LiPO2 (P4mm); LDA; theoretical band gap: 0.50 eV
Mg10Al3Sn (Cm); GGA-PBE; theoretical band gap: 0.00 eV
HfTi3O8 (P2/m); GW (G₀W₀@PBE); theoretical band gap: 3.48 eV
Ga2AlN3 (P3m1), +1.5% biaxial strain in the (0001) plane; HSE06@PBE; theoretical band gap: 3.33 eV; vs observed: Ga2AlN3 (alloy, P63mc): band gap = 4.09 eV (film, photoluminescence peak)
TiCuSn (P63mc), +1.5% shear strain between [1-100] and [11-20]; GGA-PBE; theoretical band gap: 0.00 eV
CdZnS2 (R3m); LDA; theoretical band gap: 1.12 eV
MgGe2PbO5 (P3m1), at 0.5 GPa; LDA (remark: doubtful: the gap is so narrow that the bands may be crossed or inverted); theoretical band gap: 0.05 eV
YSc4InN6 (Cm); GGA-PBE; theoretical band gap: 0.66 eV
Bi2Sb2Se3Te3, 2D sheet; GGA-PBE; theoretical band gap: 0.77 eV
In3Ga2P3As2 (Imm2); r2SCAN+D3(BJ); theoretical band gap: 0.80 eV
NiIn2O4 (I4/mmm); GGA-PBEsol; theoretical band gap: 0.00 eV
ilmenite-type cadmium metatitanate; HSE06; theoretical band gap: 4.68 eV; vs observed: CdTiO3 (R-3): band gap = 4.03 eV (film, 174.85 nm, UV-Vis transmission)